Crystal	Space group	System	Theory	Result	lab value
TiAl3-type VPt3	-	-	SevenNet-0 (machine-learned potential)	average volume per atom 15.0 A^3/atom	volume = 14.36 Å³/atom (diffraction)
Sr2CuO2Cl2 (strontium copper oxychloride)	I4/mmm	uniaxially strained by +2% along [110]	DFT-r2SCAN	mean transverse normal strain -0.570 %	-
CuNCO	P21/m	+1.5% biaxial strain in the (001) plane	DFT (LDA)	calculated direct gap Eg,dir 3.193 eV	-
La4WAs2Te	P2/m	-	DFT-PBEsol	average volume per atom 29.1 A^3/atom	-